Simulation summary

Crystal  Symmetry  System  Method  Remark  Volume [Å³ per atom]  experimental value
Mg-Nb compound MgNb3  Fm-3m, #225  -  PET-OMAD-S (machine-learned potential)  -  18  -
NbMnPSb  P3m1, #156  at 2 GPa  DFT (PBEsol)  -  16  -
Na2CoAlO4  C2/m  -1.6% uniaxial strain along [001]  PET-MAD-S 1.6 (machine-learned potential)  -  9  -
copper scandium aluminum oxide (Cu2ScAlO4)  C2/m, #12  -  DFT (PBEsol)  -  11  -
gallium aluminum phosphide (Ga5AlP6)  C222, #21  -  r2SCAN meta-GGA  -  20  -
GeSiO4  P21, #4  -  DFT (PBE)  -  15  -
AlNb2CN2  I4mm, #107  -  SevenNet-l3i5 (machine-learned potential)  -  10  -
titanium niobium aluminum carbide (Ti3Nb3Al2C4)  P-3m1, #164  +2% (0001) biaxial strain  PET-OMAD-S (machine-learned potential)  -  13  -
alpha′-InAg3  -  at 15 GPa  DFT (PBE)  -  17  InAg3 (Pm-3m) at ambient pressure: volume = 17.79 Å³/atom (diffraction)
Co-Ni-Cu compound CoNiCu  C2, #5  -1.5% (010) biaxial strain  AM05  -  10  -
silicon carbide (SiC)  Imm2, #44  -  DFT (PBEsol)  -  11  SiC (R3m): volume = 10.33 Å³/atom (diffraction)
tungsten(VI) oxide (WO3)  P21/c, #14  -  PET-OMAD-S (machine-learned potential)  -  14  WO3 (P4/nmm): volume = 13.83 Å³/atom (diffraction)
layered hexagonal AlN  P63/mmc  -  PET-MAD-S 1.6+D3(BJ) (machine-learned potential)  -  10  AlN (P63mc): volume = 10.43 Å³/atom (diffraction)
Ni-Au-In compound Ni3AuIn2  P-3m1, #164  -  DFT (PBE)  -  15  -
Zn4MgS4Se  R3m, #160  uniaxial strain ε = +1.5% along [1-100]  PET-MAD-S 1.6 (machine-learned potential)  -  21  -
La  Im-3m  at 4 GPa  r2SCAN meta-GGA  -  34  La (Fm-3m) at ambient pressure: volume = 37.30 Å³/atom (diffraction)
Mo2S3Te  P3m1  -  rVV10  -  20  -
AlGaAsSb  R3m, #160  +1% (0001) biaxial strain  DFT (PBE)  -  27  -
zirconium titanium nitride (Zr2Ti3N5)  C2/m, #12  at 4.5 GPa  MACE-MPA-0 (machine-learned potential)  -  11  -
Zn-Au-Ag compound ZnAuAg2  Pmm2, #25  -  DFT (PBE)  -  17  -
TiHf2S3Se3  P3m1, #156  -2.4% (0001) biaxial strain  PBE+D3(BJ)  -  21  -
cesium copper bromide (CsCu2Br3)  Cmcm, #63  -  PBE+D3  doubtful: it relaxed to a cell whose proportions differ from the given one's by over 8%  29  volume = 29.52 Å³/atom (diffraction)
diamond (carbon)  -  -1% (001) biaxial strain  DFT-LDA  -  5  unstrained C (Fd-3m): volume = 5.67 Å³/atom (diffraction)
PdFeAs2Se2  P21, #4  -  DFT (PBEsol)  -  17  -